According to Boltzmann equation in the hybrid HSE06, Ho2PbO2 in Cmcm, No. 63 (temperature: 300) (remark: without scattering by electrons; metallic, and in good metals electrons carry most of the heat; the lattice part leaves out scattering by electrons, so may be too high) has a directionally averaged HSE06 κL at 300 K of 5.25 W/(m K), a min. principal κL (300 K, BTE, HSE06) of 1.43 W/(m K) and a κL anisotropy (max/min) at 300 K from the HSE06 phonon BTE of 5.28.
At the Boltzmann equation in the hybrid HSE06 level, alpha-B (temperature: 300) shows a directionally averaged HSE06 κL at 300 K of 137.15 W/(m K), a min. principal κL (300 K, BTE, HSE06) of 107.80 W/(m K), a κL anisotropy (max/min) at 300 K from the HSE06 phonon BTE of 1.82, a phonon ⟨Γ/ω⟩ at 300 K (HSE06, BTE) of 0.19 % and a coherence (tunnelling) conductivity normalised to total κL at 300 K (HSE06 + BTE) of 0.27 %. Experiment gives B (phase not stated) a thermal conductivity of 27 W/(m K) (crystalline).
According to Boltzmann equation in the hybrid HSE06, Sc2SiTe in I4_1/amd, No. 141 (temperature: 300) (remark: without scattering by electrons; metallic, and in good metals electrons carry most of the heat; the lattice part leaves out scattering by electrons, so may be too high) has a directionally averaged HSE06 κL at 300 K of 10.71 W/(m K), a min. principal κL (300 K, BTE, HSE06) of 6.57 W/(m K) and a κL anisotropy (max/min) at 300 K from the HSE06 phonon BTE of 1.94.
At the Boltzmann equation in the hybrid HSE06 level, cubic Sc2O3 in Ia-3 (temperature: 300) shows a directionally averaged HSE06 κL at 300 K of 14.2 W/(m K), a min. principal κL (300 K, BTE, HSE06) of 14.20 W/(m K), a κL anisotropy (max/min) at 300 K from the HSE06 phonon BTE of 1.00, a phonon ⟨Γ/ω⟩ at 300 K (HSE06, BTE) of 1.20 % and a coherence (tunnelling) conductivity normalised to total κL at 300 K (HSE06 + BTE) of 8.62 %. Experimentally, it has a thermal conductivity of 17 W/(m K) (polycrystal, 300 K).
According to Boltzmann equation in the hybrid HSE06, Sn2GeO6 in P4_2/mnm, No. 136 (temperature: 300) has a directionally averaged HSE06 κL at 300 K of 29.23 W/(m K), a min. principal κL (300 K, BTE, HSE06) of 27.13 W/(m K), a κL anisotropy (max/min) at 300 K from the HSE06 phonon BTE of 1.23, a mean relative phonon linewidth at 300 K (HSE06) of 0.9 % and a coherence (tunnelling) conductivity normalised to total κL at 300 K (HSE06 + BTE) of 1.56 %.
According to Boltzmann equation in the hybrid HSE06, AlCdCuTe3 in Cc, No. 9 (temperature: 300) has a directionally averaged HSE06 κL at 300 K of 4.22 W/(m K), a min. principal κL (300 K, BTE, HSE06) of 3.86 W/(m K), a κL anisotropy (max/min) at 300 K from the HSE06 phonon BTE of 1.20, a phonon ⟨Γ/ω⟩ at 300 K (HSE06, BTE) of 1.60 % and a coherence (tunnelling) conductivity normalised to total κL at 300 K (HSE06 + BTE) of 2.00 %.
At the Boltzmann equation in the hybrid HSE06+D3 level, InSiS3 in R-3, No. 148 (temperature: 300) (remark: relaxed again to a c axis 7% shorter than its try's) shows a directionally averaged HSE06 κL at 300 K of 5.29 W/(m K), a min. principal κL (300 K, BTE, HSE06) of 2.74 W/(m K), a κL anisotropy (max/min) at 300 K from the HSE06 phonon BTE of 2.40, a phonon ⟨Γ/ω⟩ at 300 K (HSE06, BTE) of 1.83 % and a coherence (tunnelling) conductivity normalised to total κL at 300 K (HSE06 + BTE) of 3.18 %.
According to Boltzmann equation in the hybrid HSE06, ordered Mg0.75Cd0.25S in Pmn2_1, No. 31 (temperature: 300) has a directionally averaged HSE06 κL at 300 K of 9.3 W/(m K), a min. principal κL (300 K, BTE, HSE06) of 8.26 W/(m K), a κL anisotropy (max/min) at 300 K from the HSE06 phonon BTE of 1.20, a phonon ⟨Γ/ω⟩ at 300 K (HSE06, BTE) of 1.00 % and a coherence (tunnelling) conductivity normalised to total κL at 300 K (HSE06 + BTE) of 2.00 %.
At the Boltzmann equation in the hybrid HSE06 level, MnPt2Se6 in C2/m (temperature: 300) (remark: without scattering by electrons or spins, k-mesh untested) shows a directionally averaged HSE06 κL at 300 K of 3.49 W/(m K), a min. principal κL (300 K, BTE, HSE06) of 1.05 W/(m K) and a κL anisotropy (max/min) at 300 K from the HSE06 phonon BTE of 6.22.
At the Boltzmann equation in the hybrid HSE06 level, TiSe2O6 in P2_1/c, No. 14 (temperature: 300) shows a directionally averaged HSE06 κL at 300 K of 2.47 W/(m K), a min. principal κL (300 K, BTE, HSE06) of 2.01 W/(m K), a κL anisotropy (max/min) at 300 K from the HSE06 phonon BTE of 1.59, a phonon ⟨Γ/ω⟩ at 300 K (HSE06, BTE) of 3.11 % and a coherence (tunnelling) conductivity normalised to total κL at 300 K (HSE06 + BTE) of 15.66 %.
At the Boltzmann equation in the hybrid HSE06 level, In2CdCu2Se5 in C222_1, No. 20 (temperature: 300) shows a directionally averaged HSE06 κL at 300 K of 5.1 W/(m K), a min. principal κL (300 K, BTE, HSE06) of 4.67 W/(m K), a κL anisotropy (max/min) at 300 K from the HSE06 phonon BTE of 1.17, a phonon ⟨Γ/ω⟩ at 300 K (HSE06, BTE) of 3.33 % and a coherence (tunnelling) conductivity normalised to total κL at 300 K (HSE06 + BTE) of 4.08 %.
At the Boltzmann equation in the hybrid HSE06 level, BaGeTeO6 in P312, No. 149 (temperature: 300) shows a directionally averaged HSE06 κL at 300 K of 8.05 W/(m K), a min. principal κL (300 K, BTE, HSE06) of 4.24 W/(m K), a κL anisotropy (max/min) at 300 K from the HSE06 phonon BTE of 2.35, a phonon ⟨Γ/ω⟩ at 300 K (HSE06, BTE) of 1.11 % and a coherence (tunnelling) conductivity normalised to total κL at 300 K (HSE06 + BTE) of 2.20 %.
At the Boltzmann equation in the hybrid HSE06 level, BeZn2MgO4 in Pmn2_1, No. 31 (temperature: 300) shows a directionally averaged HSE06 κL at 300 K of 22.18 W/(m K), a min. principal κL (300 K, BTE, HSE06) of 19.27 W/(m K), a κL anisotropy (max/min) at 300 K from the HSE06 phonon BTE of 1.25, a phonon ⟨Γ/ω⟩ at 300 K (HSE06, BTE) of 0.80 % and a coherence (tunnelling) conductivity normalised to total κL at 300 K (HSE06 + BTE) of 1.00 %.
According to Boltzmann equation in the hybrid HSE06, InCuSeS in Cc, No. 9 (temperature: 300) has a directionally averaged HSE06 κL at 300 K of 6.01 W/(m K), a min. principal κL (300 K, BTE, HSE06) of 5.41 W/(m K), a κL anisotropy (max/min) at 300 K from the HSE06 phonon BTE of 1.22, a phonon ⟨Γ/ω⟩ at 300 K (HSE06, BTE) of 3.09 % and a coherence (tunnelling) conductivity normalised to total κL at 300 K (HSE06 + BTE) of 1.65 %.
According to Boltzmann equation in the hybrid HSE06, Y2GeP in C2/m, No. 12 (temperature: 300) (remark: without scattering by electrons; metallic, and in good metals electrons carry most of the heat; the lattice part leaves out scattering by electrons, so may be too high) has a directionally averaged HSE06 κL at 300 K of 6.22 W/(m K), a min. principal κL (300 K, BTE, HSE06) of 5.68 W/(m K) and a κL anisotropy (max/min) at 300 K from the HSE06 phonon BTE of 1.23.
At the Boltzmann equation in the hybrid HSE06 level, Ho5CuS4 in I4/m (temperature: 300) (remark: without scattering by electrons; metallic, and in good metals electrons carry most of the heat; the lattice part leaves out scattering by electrons, so may be too high) shows a directionally averaged HSE06 κL at 300 K of 25.39 W/(m K), a min. principal κL (300 K, BTE, HSE06) of 24.21 W/(m K) and a κL anisotropy (max/min) at 300 K from the HSE06 phonon BTE of 1.15.
At the Boltzmann equation in the hybrid HSE06 level, spinel SnInCuS4 in Imma, No. 74 (temperature: 300) shows a directionally averaged HSE06 κL at 300 K of 2.55 W/(m K), a min. principal κL (300 K, BTE, HSE06) of 2.04 W/(m K), a κL anisotropy (max/min) at 300 K from the HSE06 phonon BTE of 1.47, a mean relative phonon linewidth at 300 K (HSE06) of 3.7 % and a coherence (tunnelling) conductivity normalised to total κL at 300 K (HSE06 + BTE) of 9.70 %.
According to Boltzmann equation in the hybrid HSE06, ordered Mg0.2Hg0.8Te in I-4, No. 82 (temperature: 300) has a directionally averaged HSE06 κL at 300 K of 0.956 W/(m K), a min. principal κL (300 K, BTE, HSE06) of 0.88 W/(m K), a κL anisotropy (max/min) at 300 K from the HSE06 phonon BTE of 1.12, a phonon ⟨Γ/ω⟩ at 300 K (HSE06, BTE) of 6.62 % and a coherence (tunnelling) conductivity normalised to total κL at 300 K (HSE06 + BTE) of 9.20 %.
According to Boltzmann equation in the hybrid HSE06, chalcopyrite CuAlS2 in I-42d (temperature: 300) has a directionally averaged HSE06 κL at 300 K of 6.06 W/(m K), a min. principal κL (300 K, BTE, HSE06) of 6.03 W/(m K), a κL anisotropy (max/min) at 300 K from the HSE06 phonon BTE of 1.02, a phonon ⟨Γ/ω⟩ at 300 K (HSE06, BTE) of 2.58 % and a coherence (tunnelling) conductivity normalised to total κL at 300 K (HSE06 + BTE) of 2.22 %.
According to Boltzmann equation in the hybrid HSE06, chalcopyrite InCuTe2 (temperature: 300) has a directionally averaged HSE06 κL at 300 K of 6.9 W/(m K), a min. principal κL (300 K, BTE, HSE06) of 6.82 W/(m K), a κL anisotropy (max/min) at 300 K from the HSE06 phonon BTE of 1.03, a phonon ⟨Γ/ω⟩ at 300 K (HSE06, BTE) of 1.40 % and a coherence (tunnelling) conductivity normalised to total κL at 300 K (HSE06 + BTE) of 2.00 %. Experimentally, it has a thermal conductivity of 4.9 W/(m K) (chalcopyrite, 300 K).
According to Boltzmann equation in the hybrid HSE06, Ga2CoO4 in Fd-3m, No. 227 (temperature: 300) (remark: without scattering by spins) has a directionally averaged HSE06 κL at 300 K of 23.93 W/(m K), a min. principal κL (300 K, BTE, HSE06) of 23.93 W/(m K) and a κL anisotropy (max/min) at 300 K from the HSE06 phonon BTE of 1.00. Experimentally, it has a thermal conductivity of 13.4 W/(m K) (spinel, single crystal, 298 K).
According to Boltzmann equation in the hybrid HSE06, BeCu2GeS4 in I-4, No. 82 (temperature: 300) has a directionally averaged HSE06 κL at 300 K of 7.36 W/(m K), a min. principal κL (300 K, BTE, HSE06) of 7.35 W/(m K), a κL anisotropy (max/min) at 300 K from the HSE06 phonon BTE of 1.00, a phonon ⟨Γ/ω⟩ at 300 K (HSE06, BTE) of 2.03 % and a coherence (tunnelling) conductivity normalised to total κL at 300 K (HSE06 + BTE) of 1.53 %.
At the Boltzmann equation in the hybrid HSE06 level, ZnCu2GeTeS3 in P1, No. 1 (temperature: 300) shows a directionally averaged HSE06 κL at 300 K of 4.77 W/(m K), a min. principal κL (300 K, BTE, HSE06) of 4.27 W/(m K), a κL anisotropy (max/min) at 300 K from the HSE06 phonon BTE of 1.20, a phonon ⟨Γ/ω⟩ at 300 K (HSE06, BTE) of 3.57 % and a coherence (tunnelling) conductivity normalised to total κL at 300 K (HSE06 + BTE) of 2.51 %.
According to Boltzmann equation in the hybrid HSE06, Na3Cu2FeO6 in C2/m (temperature: 300) (remark: without scattering by spins, k-mesh untested) has a directionally averaged HSE06 κL at 300 K of 12.44 W/(m K), a min. principal κL (300 K, BTE, HSE06) of 7.99 W/(m K) and a κL anisotropy (max/min) at 300 K from the HSE06 phonon BTE of 1.98.